DFT results

At the PET-OMat-S (machine-learned potential) level, IrMn3Ag2 (Pm, no. 6) (remark: doubtful) shows a shear modulus (Hill average) of 36.28 GPa, a Young's modulus (Hill average) of 97.80 GPa, a Poisson's ratio (Hill average) of 0.348, a longitudinal speed of sound in a polycrystal of 3.936 km/s, a transverse speed of sound in a polycrystal of 1.900 km/s and an elastic Debye temperature of 253.5 K.
At the GGA-PBEsol level, Zr3Ni3Ge2Si (P-62m, no. 189) shows a shear modulus (Hill average) of 82.25 GPa, a Young's modulus (Hill average) of 212.2 GPa, an elastic constant C11 of 245.4 GPa, an elastic constant C12 of 123.3 GPa, an elastic constant C13 of 128.2 GPa and an elastic constant C33 of 270.3 GPa.
At the PET-OMAD-S (machine-learned potential) level, Hf2TiPd4P4 (Pm) shows a shear modulus (Hill average) of 58.51 GPa, a Young's modulus (Hill average) of 155.7 GPa, a Poisson's ratio (Hill average) of 0.331, a longitudinal speed of sound in a polycrystal of 5.035 km/s, a transverse speed of sound in a polycrystal of 2.532 km/s and an elastic Debye temperature of 337.0 K.
According to GGA-PBEsol, TlNiScF6 (P312, no. 149) has a shear modulus (Hill average) of 13.29 GPa, a Young's modulus (Hill average) of 35.77 GPa, an elastic constant C11 of 73.62 GPa, an elastic constant C12 of 40.21 GPa, an elastic constant C13 of 26.99 GPa and an elastic constant C33 of 39.23 GPa.
At the r2SCAN meta-GGA level, ZnSnCl6 (P312) shows a shear modulus (Hill average) of 18.75 GPa, a Young's modulus (Hill average) of 49.05 GPa, an elastic constant C11 of 68.15 GPa, an elastic constant C12 of 29.19 GPa and an elastic constant C13 of 27.14 GPa.
At the PET-OMat-S (machine-learned potential) level, TbRu2GeC (Cmcm, no. 63) shows a shear modulus (Hill average) of 61.80 GPa, a Young's modulus (Hill average) of 165.0 GPa, a Poisson's ratio (Hill average) of 0.335, a longitudinal speed of sound in a polycrystal of 5.160 km/s, a transverse speed of sound in a polycrystal of 2.570 km/s and an elastic Debye temperature of 342.0 K.
According to MACE-MPA-0 (machine-learned potential), Zr5Ge (P-62m, no. 189) has a shear modulus (Hill average) of 19.26 GPa, a Young's modulus (Hill average) of 54.50 GPa, an elastic constant C11 of 121.5 GPa, an elastic constant C12 of 111.5 GPa, an elastic constant C13 of 80.47 GPa and an elastic constant C33 of 176.1 GPa.
According to SevenNet-l3i5 (machine-learned potential), Zr8C4S (P-4m2) has a shear modulus (Hill average) of 80.17 GPa, a Young's modulus (Hill average) of 207.1 GPa, an elastic constant C11 of 363.9 GPa, an elastic constant C12 of 65.30 GPa, an elastic constant C13 of 79.13 GPa and an elastic constant C33 of 316.0 GPa.
According to SevenNet-0 (machine-learned potential), MgZn5Te6 (P3m1, no. 156) has a shear modulus (Hill average) of 15.01 GPa, a Young's modulus (Hill average) of 40.21 GPa, an elastic constant C11 of 62.55 GPa, an elastic constant C12 of 33.95 GPa, an elastic constant C13 of 27.55 GPa and an elastic constant C33 of 72.05 GPa.
According to MACE-MPA-0 (machine-learned potential), ordered CrTa0.5Nb0.5C2 (P2/m, no. 10) has a shear modulus (Hill average) of 149.6 GPa, a Young's modulus (Hill average) of 380.2 GPa, a Poisson's ratio (Hill average) of 0.271, a longitudinal speed of sound in a polycrystal of 7.270 km/s, a transverse speed of sound in a polycrystal of 4.073 km/s and an elastic Debye temperature of 630.5 K.
At the PET-OMat-S (machine-learned potential) level, Hf2ZrCo4Ge2Si2 (Immm, no. 71) shows a shear modulus (Hill average) of 99.63 GPa, a Young's modulus (Hill average) of 250.3 GPa, a Poisson's ratio (Hill average) of 0.256, a longitudinal speed of sound in a polycrystal of 5.717 km/s, a transverse speed of sound in a polycrystal of 3.274 km/s and an elastic Debye temperature of 445.3 K.
According to PET-OMat-S (machine-learned potential), W2Ir3Co3 (Pm, no. 6) has a shear modulus (Hill average) of 154.6 GPa, a Young's modulus (Hill average) of 395.1 GPa, a Poisson's ratio (Hill average) of 0.278, a longitudinal speed of sound in a polycrystal of 5.362 km/s, a transverse speed of sound in a polycrystal of 2.974 km/s and an elastic Debye temperature of 416.1 K.
At the PET-OMat-S (machine-learned potential) level, SnSi5 (R32, no. 155) shows a shear modulus (Hill average) of 47.37 GPa, a Young's modulus (Hill average) of 117.0 GPa, an elastic constant C11 of 139.9 GPa, an elastic constant C12 of 48.84 GPa, an elastic constant C13 of 31.02 GPa and an elastic constant C33 of 161.6 GPa.
In the lab, CO2 (Pa-3) shows a Poisson's ratio of 0.26 (80 K). In the lab, CO2 (solid, Pa-3) shows a Young's modulus of 13.12 GPa (80 K). According to DFT-LDA, CO2 (carbon dioxide) (Pbcn, no. 60) has a shear modulus (Hill average) of 4.53 GPa, a Young's modulus (Hill average) of 12.28 GPa and a Poisson's ratio (Hill average) of 0.356.
According to EAM (force field), Ta7Ni6 (R-3m) has a shear modulus (Hill average) of 40.77 GPa, a Young's modulus (Hill average) of 112.1 GPa, an elastic constant C11 of 233.3 GPa, an elastic constant C12 of 123.3 GPa, an elastic constant C13 of 96.83 GPa and an elastic constant C33 of 245.5 GPa.
According to PET-MAD-S 1.6 (machine-learned potential), InGaAlAs3 (I4mm) has a shear modulus (Hill average) of 37.64 GPa, a Young's modulus (Hill average) of 95.87 GPa, an elastic constant C11 of 138.4 GPa, an elastic constant C12 of 66.09 GPa, an elastic constant C13 of 33.21 GPa and an elastic constant C33 of 107.4 GPa.
At the SevenNet-l3i5 (machine-learned potential) level, BaSrMgGa2Bi4 (Cm, no. 8) shows a shear modulus (Hill average) of 6.55 GPa, a Young's modulus (Hill average) of 18.21 GPa, a Poisson's ratio (Hill average) of 0.390, a longitudinal speed of sound in a polycrystal of 2.268 km/s, a transverse speed of sound in a polycrystal of 0.964 km/s and an elastic Debye temperature of 102.1 K.
At the r2SCAN+D3(BJ) level, C6H18N8O6S2 (P-1, no. 2) shows a shear modulus (Hill average) of 9.87 GPa, a Young's modulus (Hill average) of 25.93 GPa and a Poisson's ratio (Hill average) of 0.314.
Measurements on Ca2SiO4 (phase not stated) at ambient pressure find a Young's modulus of 140 GPa. At the rigid-ion Morse (force field) level, Ca2SiO4 (calcium orthosilicate) (I4/mmm, no. 139) (at p = 16 GPa) shows a shear modulus (Hill average) of 93.75 GPa, a Young's modulus (Hill average) of 250.6 GPa, an elastic constant C11 of 348.0 GPa, an elastic constant C12 of 209.6 GPa, an elastic constant C13 of 200.1 GPa and an elastic constant C33 of 381.3 GPa.
According to MACE-MPA-0 (machine-learned potential), MnNi2Li (Fm-3m, no. 225) has a shear modulus (Hill average) of 47.44 GPa, a Young's modulus (Hill average) of 123.9 GPa, an elastic constant C11 of 128.2 GPa, an elastic constant C12 of 95.70 GPa, an elastic constant C44 of 93.62 GPa and a Poisson's ratio (Hill average) of 0.306.
According to SevenNet-l3i5 (machine-learned potential), MnZn2Al6 (P-62c, no. 190) has a shear modulus (Hill average) of 26.03 GPa, a Young's modulus (Hill average) of 71.50 GPa, an elastic constant C11 of 130.3 GPa, an elastic constant C12 of 78.24 GPa, an elastic constant C13 of 76.78 GPa and an elastic constant C33 of 122.1 GPa.
Experimentally, CuCl (F-43m) has a shear modulus of 8.9 GPa, a Young's modulus of 24.8 GPa, a C11 of 45.4 GPa (cubic, single crystal, 298 K), a C12 of 36.3 GPa (cubic, single crystal, 298 K) and a C44 of 14.5 GPa (cubic). At the GGA-PBEsol level, zinc-blende copper monochloride (F-43m, no. 216) shows a shear modulus (Hill average) of 10.23 GPa, a Young's modulus (Hill average) of 29.09 GPa, an elastic constant C11 of 70.52 GPa, an elastic constant C12 of 58.74 GPa and an elastic constant C44 of 14.80 GPa.
According to SevenNet-l3i5 (machine-learned potential), ZrPt5Ag2 (I4/mmm) (on the lattice of ZrPt5Cu2) has a shear modulus (Hill average) of 85.34 GPa, a Young's modulus (Hill average) of 233.1 GPa, an elastic constant C11 of 398.1 GPa, an elastic constant C12 of 247.9 GPa, an elastic constant C13 of 255.5 GPa and an elastic constant C33 of 313.5 GPa.
At the PET-OMat-S (machine-learned potential) level, MgRhSi2 (P21/m) shows a shear modulus (Hill average) of 30.74 GPa, a Young's modulus (Hill average) of 84.37 GPa, a Poisson's ratio (Hill average) of 0.372, a longitudinal speed of sound in a polycrystal of 5.696 km/s, a transverse speed of sound in a polycrystal of 2.567 km/s and an elastic Debye temperature of 339.8 K.